formula & space group & system & method & remark & result & experiment \\
\hline
Ga$_2$Te$_4$Se & C2/m, no. 12 & - & rVV10 & - & bulk elastic modulus 24 GPa & - \\
NbV$_2$ & P6$_3$/mmc, no. 194 & (10$\bar{1}$0) facet, film 4.4 angstroms in thickness & r²SCAN & - & work function φ 4.10 eV & - \\
HfPtS3Se & Pm & - & HSE06+D3 & - & electron band mass 0.44 mₑ & - \\
Hf$_3$Se$_2$Te$_4$ & P3m1, no. 156 & neutral vacancy on the Hf sublattice (site 2 of 3), 36-atom supercell, elemental reference states & HSE06+D3(BJ) & doubtful: it includes the strain energy of another functional's geometry & formation energy E$_f$ 5.81 eV & - \\
YbPt$_3$ & Pm$\bar{3}$m, no. 221 & - & PET-OMat-S (machine-learned potential) & - & speed of sound (longitudinal, polycrystalline) 3.812 km/s; polycrystalline transverse sound velocity 1.951 km/s; Debye temperature (elastic) 253.1 K & - \\
Cu5AuAg2In6Sn2 & Fmm2 & - & r²SCAN & - & formation enthalpy 0.02 eV/atom & - \\
Nb$_2$Au & P4/nmm, no. 129 & (100) facet, film 8.4 angstroms in thickness & HISS+SOC & - & computed band gap E$_g$ 0.00 eV & - \\
Ba$_4$AuAg$_2$ & C2/m, no. 12 & - & r²SCAN & - & density of states within about 0.2 eV of the Fermi energy 0.711 states/eV per atom & - \\
Ca$_4$OCl$_6$ & P6$_3$mc, no. 186 & N atom occupying an O lattice site, 1 out of 4 & r²SCAN & - & substitutional energy 6.22 eV & - \\
YTaN$_2$O & Pmc2$_1$, no. 26 & (110) facet, film 9.0 angstroms in thickness & HSE & - & computed band gap E$_g$ 2.80 eV & bulk YTaN2O (alloy, Pnma): band gap 2.1 eV (diffuse reflectance) \\
V$_4$Fe$_5$Ga & P4/mmm, no. 123 & (110) facet, film 8.0 angstroms in thickness & GGA-PBEsol & - & mean distance to the closest neighbouring atom 2.329 angstrom; slab thickness between the outermost nuclei 6.690 angstrom; shortest interatomic distance d$_{min}$ 2.213 angstrom & - \\
Hf3Zr4TiN8 & Cm & neutral Zr vacancy (site 3 of 4), 48-atom cell & r²SCAN & - & average outward displacement of the defect's nearest neighbors 0.070 angstrom; maximum atomic displacement in the host lattice 0.103 angstrom & - \\
Ba$_2$CoB$_2$O$_6$ & C2/m, no. 12 & (100) facet, film 4.2 angstroms in thickness & HSE & not the ground state & computed band gap E$_g$ 3.43 eV & - \\
MgH2OCl2 & Pnma & Se substituting for Cl (4-fold site), 12.5% Se & r2SCAN+rVV10 & doubtful: the moment doesn't fit the electron count, so bands are partly filled on this k-mesh & total magnetic moment per cell 0.667 Bohr magnetons; maximum spin magnetic moment on a single atom 0.377 Bohr magnetons & - \\
Sc$_4$BiTe$_2$Se & P2/m, no. 10 & I atom occupying a Se lattice site, 1 out of 4 & GGA-PBEsol & - & density of states within about 0.4 eV of the Fermi energy 0.598 states/eV per atom & - \\
SrCa$_2$Cu$_2$ & Cc, no. 9 & - & GGA-PBEsol & - & density of states within about 0.4 eV of the Fermi energy 0.657 states/eV per atom & - \\
Ti$_3$TaGe$_2$Si$_6$ & C222, no. 21 & neutral vacancy on the Ge sublattice, 24-atom supercell, elemental reference states & GGA-PBEsol & - & formation energy E$_f$ 2.40 eV & - \\
VSn$_2$ & - & thin (0001)-oriented layer, thickness t ≈ 7 Å & GGA-PBEsol & - & total magnetic moment per atom 0.67 Bohr magnetons per atom & - \\
BaZrSiO$_5$ & C2/c, no. 15 & K atom occupying a Ba lattice site, 1 out of 4 & GGA-PBEsol & - & total magnetic moment per cell 1 Bohr magnetons; maximum spin magnetic moment on a single atom 0.139 Bohr magnetons & - \\
Pt5Cu3 & P1 & neutral Pt vacancy (site 1 of 5), 24-atom cell & r2SCAN+rVV10 & - & density of states within about 0.4 eV of the Fermi energy 0.856 states/eV per atom & - \\
SrMgPdSi2 & I-4m2 & (100) surface, 8.5 Å film & HSE & - & work function φ 3.43 eV & - \\
rubidium ozonide (RbO$_3$) & P2$_1$/c, no. 14 & (010) facet, film 8.5 angstroms in thickness & r²SCAN & - & work function φ 4.18 eV & - \\
Cd$_2$ZnSeTe$_2$ & P3m1, no. 156 & Sb atom occupying a Te lattice site (site 3 of 4), 1 out of 16 & TM & doubtful: it includes the strain energy of another functional's geometry & substitutional energy 1.39 eV & - \\
Sr$_3$In$_3$Sn$_2$GeH$_3$ & R3, no. 146 & - & GGA-PBEsol & - & formation enthalpy -0.43 eV/atom & - \\